Simulation summary

CoRu7 (space group No. 187)
functional: DFT (r2SCAN)
magnetic moment per atom: 0.0 Bohr magnetons per atom

Ga2Pd3Y (space group No. 194), neutral gallium vacancy defect (Vac_Ga)
functional: DFT (r2SCAN)
ΔM_tot per vacancy: 0.00 Bohr magnetons

Ba2MgO8P2 (space group No. 14)
functional: hybrid DFT (HSE06)
calculated direct band gap: 6.52 eV

Al8IrY2 (space group No. 123)
functional: DFT (r2SCAN)
shear modulus: 74 GPa
elastic modulus: 176 GPa

Ca8O24SiTi7 (space group No. 87), (211) slab
functional: DFT (r2SCAN)
γ_surf: 1.2 J/m²

As2CaO6 (space group No. 162)
functional: DFT (r2SCAN)
ρ: 4.59 g/cc
cohesive energy E_c: 4.70 eV per atom

CaTi2Rh3 (space group P4/mmm)
functional: DFT (PBEsol)
V/N: 16 Å³ per atom

S7Sc5 (space group No. 2)
functional: DFT (r2SCAN)
area-averaged γ of the equilibrium crystal shape (ECS): 0.60 J/m²
area fraction of the dominant facet family in the Wulff shape: 29 %
flatness of the Wulff polyhedron: 1.079
particle elongation (Gibbs–Wulff construction): 1.08
equilibrium crystal shape (ECS) sphericity Ψ: 0.85
formation energy of a 5 nm nanoparticle: -2.091 eV per atom

mu-Fe6Nb7
functional: DFT (r2SCAN)
shear modulus: 79 GPa
elastic modulus: 206 GPa

AlAuNi2 (space group No. 123), (212) slab, non-spin-polarized
functional: DFT (r2SCAN)
work function: 4.8 eV

Cs2MnS2 (space group No. 72)
functional: DFT (r2SCAN)
V/N: 33 Å³ per atom
measured: volume = 33.54 Å³/atom (diffraction)

MnSi2Y2 (space group No. 12), (20-1) slab
functional: DFT (r2SCAN)
γ_surf: 1.2 J/m²

YTa(AsO4)2(SeO4) (space group Cc)
functional: DFT (r2SCAN)
bulk modulus: 44 GPa

InSbTe3 (space group No. 160), neutral tellurium vacancy defect (Vac_Te)
functional: r²SCAN+rVV10
ΔM_tot per vacancy: 0.00 Bohr magnetons

Hf16N16Sc7Y (space group No. 69), non-spin-polarized
functional: DFT (r2SCAN)
V/N: 14 Å³ per atom

Ba3Rh4Zn4 (space group No. 217), (110) slab
functional: DFT (r2SCAN)
work function: 2.4 eV

Na2Ni3O5 (space group C2/m)
functional: r²SCAN+U+rVV10
remark: the magnetic order is undecided
maximum local magnetic moment: 1.43 Bohr magnetons
volume magnetization μ_0M: 0.00 T
magnitude of the spin polarisation P at the Fermi energy: 0.00 %
lowest energy among non-FM spin configurations, referenced to FM: -34 meV per magnetic atom

Ca5Sn2As6 (space group Pbam)
functional: hybrid DFT (HSE06)
calculated energy band gap: 0.8 eV

CrFeO6Te (space group No. 102), (110) slab
functional: the study of adsorption in HSE06+D4 (starting from r²SCAN's structures)
HSE06-D4 adsorption energy of OH: 0.26 eV

Na2SbTl (space group No. 225)
functional: G0W0 with spin-orbit coupling
calculated energy band gap: 0.4 eV

AsGa2Se (space group No. 123)
functional: DFT (r2SCAN)
magnetic moment per atom: 0.0 Bohr magnetons per atom

O9Pb3TiZr2 (space group No. 156)
functional: DFT (r2SCAN)
formation energy per atom: -2.6 eV per atom

C4CuN4Pt (space group No. 63)
functional: r²SCAN+rVV10
V/N: 16 Å³ per atom

NaCHN4·H2O (space group No. 51)
functional: r²SCAN+rVV10
ρ: 1.82 g/cc
E_hull (compound itself excluded from the hull): 197 meV atom⁻¹
cohesive energy E_c: 4.21 eV per atom

Hg6O7Si2 (space group No. 12), (010) slab
functional: DFT (r2SCAN)
γ_surf: 0.4 J/m²

O12Sb2Zn7 (space group No. 15)
functional: DFT (r2SCAN)
ρ: 6.23 g/cc
E_hull (compound itself excluded from the hull): 17 meV atom⁻¹
cohesive energy E_c: 3.97 eV per atom

CuO2Pr (space group No. 166)
functional: DFT (r2SCAN)
shear modulus: 27 GPa
elastic modulus: 76 GPa

SrMnGe (space group P4/nmm)
functional: DFT (r2SCAN)
magnetic moment per atom: 0.0 Bohr magnetons per atom

AlMnY (space group No. 74), (011) slab
functional: DFT (r2SCAN)
γ_surf: 1.4 J/m²

HfSn2O6 (space group Pnnm)
functional: DFT (PBEsol)
calculated energy band gap: 1.9 eV

Ag16Al15BiS24Se8 (space group No. 1)
functional: r²SCANh
V/N: 22 Å³ per atom

Mo3Ta4W2 (space group No. 164), (11-20) slab
functional: DFT (r2SCAN)
non-dissociative H2O adsorption energy with the r2SCAN functional: -0.72 eV